Task: estimate the r2SCAN+D4 result for a freestanding sheet of Bi3SbS2TeSe3 (#8) (layer number N = 1) (remark: doubtful).
Answer: electron affinity (EA) 5.05 eV

Q: What does revPBE give for a slab cut parallel to the (0001) plane of zirconium (thickness of about 8 Å, with substitution of the outermost Zr by Fe)?
A: The magnetic moment is 1.05 μ_B/atom.

Q: What does EAM (force field) give for the (100) surface of CoNiCu (Imm2) (3.7 Å film)?
A: The E_surf is 2.05 J m⁻².

Task: estimate the PBEsol result for B substituting for C (site 2 of 3) in Ta4NbC5 (R-3m) (20% B).
Answer: DOS near EF (about ±0.4 eV) 0.318 states/eV per atom

Q: What does PBEsol give for Ga substituting for Fe (site 6 of 6) in Fe6CoPdNi2 (P4mm) (16.7% Ga)?
A: The DOS near EF (about ±0.4 eV) is 0.890 states/eV per atom, the spin polarization P close to the Fermi level is -34.44 %, the cell spin magnetic moment is 15.07 Bohr magnetons and the largest single-site spin moment (m_max) is 2.716 Bohr magnetons.

Task: estimate the MACE-MPA-0 (machine-learned potential) result for GaAl4InN6 (#8).
Answer: shear modulus (VRH average) 98.76 GPa, modulus of elasticity (Hill average) 249.1 GPa, frequency of the highest optical mode at Γ in the computed cell 772.8 cm^-1, alloy formation enthalpy from the Cm parent compounds InGa5N6 and InAl5N6 -5.058 meV atom⁻¹, ν_VRH 0.261 and hardness (Vickers, empirical estimate) 14.91 GPa

Task: estimate the PBE result for Al4CuRu(11-20) surface (#166) (film 8.2 angstroms in thickness).
Answer: work function φ 4.41 eV

Q: What does PBE give for rutile germanium oxide(001) surface (#136) (film 7.3 angstroms in thickness)?
A: The electron affinity (EA) is 6.57 eV.

Q: What does vdW-DF-cx give for a freestanding sheet of α-stannous oxide (#129) (4-layer)?
A: The cleaving energy is 0.56 J m⁻².

Task: estimate the MACE-MPA-0 (machine-learned potential) result for Al2InSrSb(11-20) surface (#156) (film 4.5 angstroms in thickness).
Answer: E_surf 0.46 J m⁻²

Q: What does PBE give for a (100) film of NbMo (about 8 Å thick, with W for the outermost Mo)?
A: The work function φ is 3.84 eV.

Task: estimate the r²SCAN result for Cd substituting for Fe in LiNbO3-type InFeO3 (R3c) (12.5% Cd) (remark: not the ground state).
Answer: cell parameter a 5.331 Å, lattice parameter c 14.22 Å, mean dopant-site bond length (CN = 6) 2.274 Å and relative change in mean atomic volume 1.627 %

Task: estimate the r²SCAN result for rock-salt magnesium selenide(001) surface (#225) (film 10.9 angstroms in thickness).
Answer: electron affinity (EA) 2.97 eV

Task: estimate the r2SCAN+SOC result for the (010) surface of Cs2ZrPAs (Immm) (10.7 Å film).
Answer: computed band-gap energy 0.00 eV

Task: estimate the HSE06@PBE result for monoclinic GaInO3(100) surface (#12) (film 12.7 angstroms in thickness) (remark: doubtful: differences from other cells or methods may come from unequal k-meshes, smearings or other settings).
Answer: computed minimum direct band gap 3.409 eV
When bulk GaInO3 (β-Ga2O3 type, C2/m) is measured, the band gap is 3.3 eV (approximate).

Q: What does MS2 give for a freestanding sheet of SnSSe (#186) (2-layer) (remark: doubtful)?
A: The IP is 6.61 eV.

Q: What does PBEsol give for NiCoB(010) surface (#46) (film 9.8 angstroms in thickness)?
A: The DOS near EF (about ±0.2 eV) is 0.954 states/eV per atom, the spin polarization P close to the Fermi level is -16.46 % and the largest single-site spin moment (m_max) is 1.229 Bohr magnetons.

Task: estimate the PBEsol result for ZnCu5(10-10) surface (#164) (film 4.4 angstroms in thickness) (remark: doubtful).
Answer: DOS near EF (about ±0.2 eV) 0.386 states/eV per atom

Task: estimate the rev-vdW-DF2 result for vanadium on the Mo site (site 2 of 4) in ordered MoS0.75Se1.25 (#156) (on 1 of 12 sublattice sites).
Answer: computed occupied-unoccupied gap 0.000 eV

Q: What does MACE-MPA-0 (machine-learned potential) give for Cl substituting for Te (site 1 of 4) in TiPd2Te4Se2 (P3m1) (1 in 16) (remark: doubtful: it includes the strain energy of another functional's geometry)?
A: The energy of substitution is -1.15 eV.

Q: What does optB88-vdW give for a freestanding sheet of Mo2WS2Se4 (#8) (2-layer)?
A: The harmonic average of the effective mass of holes over crystal directions is 1.182 m_e.

Task: estimate the PBE result for ordered FeSe0.25Te0.75 (#42).
Answer: cell parameter a 7.175 Å, cell parameter along the b axis 7.191 Å, lattice parameter c 14.20 Å, density ρ 6.209 g/cm^3, average nearest-neighbor distance 2.470 Å and average distance between Se and its 4 nearest neighbours 2.404 Å

Task: estimate the PBE result for a neutral vacancy on the Pt sublattice in caesium hexachloroplatinate (#225) (36-atom supercell, referenced to the pure elements).
Answer: energy of formation 4.54 eV

Q: What does PBE give for Y3Au3SeS5 (#146)?
A: The density ρ is 6.031 g/cm^3, the average nearest-neighbor distance is 2.599 Å, the cell parameter a is 7.734 Å, the lattice parameter c is 17.49 Å, the average distance between S and its 4 nearest neighbours is 2.639 Å and the average distance between Se and its 4 nearest neighbours is 2.736 Å.

Task: estimate the PBE result for the neutral H interstitial in rock-salt zirconium mononitride (#225) (N-rich case, periodic cell with 32 atoms).
Answer: energy of formation 1.43 eV

Task: estimate the PBEsol result for the (001) surface of IrO2 (P42/mnm) (6.3 Å film).
Answer: average nearest-neighbor distance 1.905 Å, z_max − z_min of the slab's atomic positions 4.806 Å and shortest interatomic distance 1.881 Å

Task: estimate the HSE06@PBE result for theta-aluminium oxide(100) surface (#12) (film 17.2 angstroms in thickness).
Answer: IP 8.19 eV

Task: estimate the LDA result for TaZrN2(010) surface (#12) (film 6.1 angstroms in thickness) (remark: doubtful: it includes the strain energy of another functional's geometry).
Answer: E_surf 2.94 J m⁻²

Task: estimate the PBEsol result for indium(II) telluride(110) surface (#12) (film 8.3 angstroms in thickness).
Answer: computed band-gap energy 0.39 eV
As measured, bulk InTe (tetragonal TlSe-type, I4/mcm) has a band gap of 0.4 eV (77 K, scanning tunnelling spectroscopy).

Q: What does r²SCAN give for Si on the N site (site 1 of 2) in Ga5N2P2As (#8) (on 1 of 6 sublattice sites)?
A: The cell parameter a is 6.328 Å, the cell parameter along the b axis is 3.654 Å, the lattice parameter c is 15.38 Å, the mean dopant-site bond length (CN = 4) is 2.385 Å and the relative change in mean atomic volume is 3.556 %.

Q: What does WC give for Ta3CN2(010) surface (#38) (film 18.3 angstroms in thickness) (remark: doubtful: it includes the strain energy of another functional's geometry)?
A: The E_surf is 3.58 J m⁻².

Task: estimate the PBEsol result for ordered Sn0.5Ge0.5O2(001) surface (#14) (film 10.2 angstroms in thickness).
Answer: IP 7.29 eV